Calculations on orthorhombic NiWMo2 (Cmm2) (+0.8% axial strain in the [100] direction) with PBEsol yield a D(E) averaged from about 0.2 eV below to about 0.2 eV above EF of 0.788 states/eV per atom, a mean Fermi velocity ⟨vF⟩ of 4.627 10⁵ m/s, an E_strain of 0.498 meV/atom and a stress along the uniaxial loading direction (positive for tension) of 1.528 GPa.
With LAK, we obtain for double perovskite Ba2NiMoO6 a calculated band-gap energy of 2.12 eV.
As measured, BaCu2O2 (I41/amd) has a volume of 16.48 Å³/atom (diffraction). With rigid-ion Morse (force field), we obtain for BaCu2O2 (I41/amd) (remark: doubtful: it relaxed to a cell whose proportions differ from the given one's by over 8%) a volume of 16.0 Å^3/atom.
With PBEsol, we obtain for rhombohedral Al5As4Sb (R3m) a calculated direct band gap of 0.710 eV.
Calculations on barium monoferrite (BaFe2S4) (I4/m) (+1.6% biaxial strain in the (001) plane) with PBE yield a magnetic moment per atom of 0.00 Bohr magnetons per atom.
Calculations on tetragonal RuPtNiAl3 (P4mm) with MACE-MPA-0 (machine-learned potential) yield an elastic constant C44 of 95.34 GPa, a Poisson's ratio νH in the Hill approximation of 0.322, a polycrystalline longitudinal sound velocity of 5.682 km s⁻¹, an aggregate shear-wave velocity VS of 2.912 km s⁻¹ and a Debye temperature (elastic) of 409.0 K.
Calculations on orthorhombic Pb3Hg3Zn2Se8 (Cmm2) with r2SCAN yield a calculated direct band gap of 1.033 eV.
Calculations on Mg4Ir10CoNiB4 (P4/m) (-3.6% biaxial strain in the (001) plane, other dimensions held) with PBEsol yield a nearest-neighbor distance averaged over all atoms of 2.228 Å, a shortest Co–neighbor distance in the first coordination shell of 2.467 Å and a maximum distance from Co to its first-shell neighbors of 2.467 Å.
Calculations on MoB (I41/amd) (+3% biaxial strain in the (100) plane, other dimensions held) with PET-OMAD-S (machine-learned potential) yield an E_strain of 34.94 meV/atom and a half-trace of the in-plane stress tensor (compression negative) of 17.08 GPa.
With PBEsol, we obtain for rhombohedral yttrium scandate (YScO3) (R3c) (cell parameters taken from YLuO3) a nearest-neighbor distance averaged over all atoms of 2.145 Å and an average nearest-neighbor distance at the 6-coordinate Sc site of 2.189 Å.
Calculations on a sheet of In2Ga2SSe3 (+4.8% biaxial strain in its plane) with PET-OMat-S (machine-learned potential) yield an E_strain of 32.11 meV/atom and an average in-plane stress (tensile positive) of 2.908 N/m.
Calculations on tetragonal Sc4AlN5 (I4/mmm) (under an applied pressure of 5 GPa) with CHGNet 0.3.0 (machine-learned potential) (remark: without LO-TO splitting) yield a maximum zone-center phonon frequency (no LO-TO splitting) of 675 cm⁻¹.
In experiments on unstrained InP (zinc blende, F-43m), the highest zone-centre phonon is 305 cm⁻¹ (single crystal, 300 K, Raman scattering). Calculations on zinc-blende indium phosphide ((001)-plane biaxial strain: +1%) with PBEsol (remark: without LO-TO splitting) yield a maximum zone-center phonon frequency (no LO-TO splitting) of 296 cm⁻¹.
Calculations on monoclinic CdSn2GeO4 (Cm) (under an applied pressure of 4.5 GPa) with HSE06@PBE yield a calculated band-gap energy of 1.28 eV.
Calculations on orthorhombic TiPtSi (Pnma) with r2SCAN yield a volume of 14.8 Å^3/atom.
Calculations on W5Mo2 (Fmmm) with SevenNet-0 (machine-learned potential) yield a B0 of 290 GPa.